Within r²SCAN+D4+SOC, Fr2CsK3I6 [C2/m] is found to have a hole effective mass m$_h$* harmonically averaged over directions of 1.135 m0.
TaV3Mo4 [Pmmm] was studied in r²SCAN+SOC, where its calculated electronic band gap equals 0.0 eV.
TiSi$_2$O$_6$ [C2, #5] was studied in LDA, where its V/N equals 14 Å3/atom.
Within r²SCAN+SOC, AuIn$_2$ [Fm$\bar{3}$m, #225] ((110)-plane biaxial strain: +1%) is found to have a V/N of 24 Å3/atom. As measured, unstrained AuIn2 (Fm-3m) has a volume of 22.91 Å³/atom (diffraction).